Calculated properties

Q: What does r2SCAN give for ZrRhCuSi2 (I-4m2)?
A: The lattice constant a is 3.774 Å, the lattice constant c is 10.33 Å, the density is 7.082 g/cm³ and the mean distance to the nearest neighbour is 2.451 Å.

Task: estimate the r2SCAN result for Cu2SnTe3 (Imm2).
Answer: lattice constant a 4.362 Å, lattice constant b 12.98 Å, lattice constant c 6.081 Å, density 6.061 g/cm³, mean distance to the nearest neighbour 2.610 Å and shortest distance from Te to its first shell of neighbours 2.571 Å
When it is measured, a = 4.274, b = 12.833 Å (powder XRD, on the paper's own axes). When Cu2SnTe3 (cubic, F-43m) is measured, the density is 6.23 g/cm³.

Task: estimate the r2SCAN result for Ga2Al2P3Sb (R3m).
Answer: lattice constant a 3.983 Å, lattice constant c 39.18 Å, density 3.776 g/cm³ and mean distance to the nearest neighbour 2.396 Å

Task: estimate the HSE06 result for MgHgSe2 (Pmn21).
Answer: lattice constant a 3.950 Å, lattice constant b 8.126 Å, lattice constant c 6.412 Å, density 6.178 g/cm³ and mean distance to the nearest neighbour 2.564 Å

Q: What does r2SCAN give for CaAg4P2 (Cmmm) (at 10 GPa)?
A: The lattice constant a is 4.013 Å, the lattice constant b is 14.67 Å, the lattice constant c is 3.986 Å, the density is 7.552 g/cm³, the mean distance to the nearest neighbour is 2.499 Å and the shortest distance from Ag to its first shell of neighbours is 2.533 Å.

Task: estimate the HSE06 result for MgCdGe2As4 (I-4).
Answer: lattice constant a 5.974 Å, lattice constant c 11.21 Å, density 4.830 g/cm³, mean distance to the nearest neighbour 2.490 Å, shortest distance from As to its first shell of neighbours 2.441 Å and longest distance from As to its first shell of neighbours 2.656 Å

Task: estimate the r2SCAN result for RbKAuAs (P21/m) (-1.5% biaxial strain parallel to (010)).
Answer: lattice constant a 6.138 Å, lattice constant b 6.475 Å, lattice constant c 6.467 Å, density 5.346 g/cm³, mean distance to the nearest neighbour 2.946 Å and shortest distance from Rb to its first shell of neighbours 3.447 Å

Q: What does r2SCAN give for RbNaZnS2 (C2/c)?
A: The lattice constant a is 8.077 Å, the lattice constant b is 11.72 Å, the lattice constant c is 6.423 Å, the density is 3.112 g/cm³, the mean distance to the nearest neighbour is 2.626 Å and the β of the conventional cell is 123.4 °.

Task: estimate the r2SCAN result for magnesite (MgCO3) (R-3c) (at 5 GPa).
Answer: lattice constant a 4.592 Å, lattice constant c 14.58 Å, density 3.155 g/cm³, mean distance to the nearest neighbour 1.441 Å, shortest distance from C to its first shell of neighbours 1.286 Å and longest distance from C to its first shell of neighbours 1.286 Å
Experimentally, MgCO3 (magnesite, R-3c) at ambient pressure has a = 4.633, c = 15.016 Å and a density of 3.037 g/cm³ (given as specific gravity).

Task: estimate the r2SCAN result for Ba3HfSn2O9 (P-3m1).
Answer: lattice constant a 5.862 Å, lattice constant c 7.181 Å, density 7.551 g/cm³, mean distance to the nearest neighbour 2.239 Å and mean distance from Sn to its 6 nearest neighbours 2.070 Å

Task: estimate the r2SCAN result for Ti3Ta2NbMn3Ru3 (Cmm2).
Answer: lattice constant a 4.328 Å, lattice constant b 12.98 Å, lattice constant c 6.123 Å, density 10.29 g/cm³ and mean distance to the nearest neighbour 2.626 Å

Q: What does r2SCAN give for RbF2 (I4/mmm)?
A: The lattice constant a is 3.893 Å, the lattice constant c is 7.403 Å, the density is 3.654 g/cm³, the mean distance to the nearest neighbour is 2.218 Å and the mean distance from Rb to its 10 nearest neighbours is 2.882 Å.